Calculations on trigonal Zn2PCl in #156 with PBE+D3 yield a volume of 22.3 Å³/atom.

Calculations on a sheet of AlVTe4 with DFT-PBEsol yield an energy of formation of -0.22 eV/atom.

With rev-vdW-DF2, we obtain for tetragonal CdPbO2 in #99 a volume of 17.8 Å³/atom.

With DFT-PBEsol, we obtain for cubic Ag6AsPO8 in #195 (under 8 GPa) a lattice constant a of 5.904 Å, a density of 7.109 g/cm³, a mean distance to the nearest neighbour of 1.869 Å, a shortest distance from P to its first shell of neighbours of 1.555 Å, a longest distance from P to its first shell of neighbours of 1.555 Å and a change in volume of -6.794 %.

With DFT-PBEsol, we obtain for rhombohedral ordered Hg0.5Zn0.5Se in #166 a density of 8.568 g/cm³, a mean distance to the nearest neighbour of 2.693 Å, a lattice constant a of 3.860 Å, a lattice constant c of 19.10 Å and a mean distance from the Hg site to its 6 nearest neighbours of 2.841 Å.

Calculations on rhombohedral tantalum(IV) selenide in #166 with PBE+D3(BJ) (remark: without LO-TO splitting) yield a top optical phonon of 269 cm-1.

With RPBE, we obtain for Ga2AlNAs2 in I-4m2 a volume of 19.7 Å³/atom.

Calculations on tetragonal InGaAl2N4 in #111 (-0.5% (001) biaxial strain) with PBE0 yield a calculated band gap of 3.85 eV.

Calculations on orthorhombic silicon(IV) oxide in #40 with MACE-MPA-0 (machine-learned potential) yield a volume of 15.9 Å³/atom. As measured, SiO2 (P3221) has a volume of 12.55 Å³/atom (diffraction).

Calculations on orthorhombic AgCuO in #63 (+3% (100) biaxial strain) with GLLB-SC (remark: doubtful) yield a mean electron mass of 2.09 m_e.

Calculations on monoclinic Ag5Ti2F13 in #12 (+1.5% (001) biaxial strain) with hybrid DFT (HSE06) yield a calculated band gap of 3.63 eV.

With MS2, we obtain for GeSi2N4 in Pm (+2% uniaxial strain along [010], other dimensions held) a calculated band gap of 3.87 eV.

With LAK, we obtain for MnFePt6 in P4/mmm (remark: doubtful: it includes the strain energy of another functional's geometry) an energy of formation of -0.44 eV/atom.

Calculations on monoclinic WAs2O7 in #14 with DFT-PBEsol yield a hole mass (harmonic mean over directions) of 1.998 m_e.

With DFT-PBE, we obtain for w-boron monoarsenide (+1% (0001) biaxial strain) (remark: without LO-TO splitting) a top optical phonon of 679 cm-1. Experiment gives unstrained BAs (zinc blende, F-43m) a highest zone-centre phonon of 698 cm⁻¹ (single crystal, 294 K, Raman spectroscopy).

Calculations on orthorhombic titanium orthosilicate in #65 (-1.5% uniaxial strain parallel to [100]) with r²SCAN0 yield a calculated band gap of 3.76 eV.

Calculations on rhombohedral NbBSi2 in #160 (+1.5% (0001) biaxial strain) with PET-OMAD-S (machine-learned potential) yield an energy relative to the unstrained cell of 2.599 meV/atom and a mean in-plane stress, positive in tension of 1.902 GPa.

With GLLB-SC, we obtain for hexagonal GaBN2 in #189 (under 1 GPa) a calculated smallest direct gap of 4.793 eV.

With DFT-PBE, we obtain for Ta2Mo2Ge3Si5 in Amm2 a calculated band gap of 0.00 eV.

Calculations on monoclinic zirconium chloride in #13 with DFT (LDA) yield a volume of 25.0 Å³/atom. Experiment gives it a volume of 27.82 Å³/atom (diffraction).

Calculations on monoclinic ScAl5N6 in #12 with PET-OMat-S+D3(BJ) (machine-learned potential) yield a lowest optical phonon at the zone centre (negative if imaginary) of 251.2 cm⁻¹.

Calculations on tetragonal Hf2ZrTiO8 in #111 (-1% (001) biaxial strain) with PET-OMAD-S (machine-learned potential) yield a volume of 10.5 Å³/atom.

Calculations on rhombohedral ordered Al0.2Sc0.8N in #166 (-1% (0001) biaxial strain) with DFT (r2SCAN) yield an energy relative to the unstrained cell of 3.649 meV/atom and a mean in-plane stress, positive in tension of -5.531 GPa.

Calculations on tetragonal titanium(IV) oxide in #137 (cell parameters taken from ZrO2) with GW (G0W0 from LDA) yield a calculated smallest direct gap of 3.104 eV. In experiments on unstrained TiO2 (anatase, I41/amd), the smallest direct gap is 3.98 eV (experiment quoted from earlier work).

With PBEsol+U, we obtain for tetragonal SrCaZr2O6 in #123 (remark: doubtful) a hole mass (harmonic mean over directions) of 1.239 m_e.

Calculations on Co2PdSi6 in P-3m1 with DFT-PBE yield an energy of formation of -0.39 eV/atom.

With revTPSS, we obtain for rhombohedral RuRh in #166 (-0.75% (11-20) biaxial strain) a mean Fermi velocity of 6.214 10⁵ m/s, an energy relative to the unstrained cell of 3.644 meV/atom and a mean in-plane stress, positive in tension of -5.440 GPa.

Calculations on In3GaSbP3 in R3m (-1% biaxial strain in the (0001) plane) with hybrid DFT (HSE06) yield a calculated band gap of 0.85 eV.

Calculations on trigonal Co3PdMn2 in #156 with DFT (r2SCAN) yield a net moment of 1.60 μB/atom.

With PET-OMAD-S (machine-learned potential), we obtain for rhombohedral Al5N2PAs2 in #160 a lowest optical phonon at the zone centre (negative if imaginary) of 47.18 cm⁻¹.

With DFT-PBE, we obtain for trigonal magnesium tin nitride in #156 (remark: doubtful) a shear modulus (Hill average) of 56.15 GPa, a Young's modulus (Hill average) of 144.5 GPa, an elastic constant C11 of 202.6 GPa, an elastic constant C12 of 86.20 GPa, an elastic constant C13 of 62.94 GPa and an elastic constant C33 of 191.3 GPa.

With HSE03, we obtain for tetragonal Ga4PBi2Sb in #121 (+4.5% uniaxial strain parallel to [001]) a calculated band gap of 0.00 eV.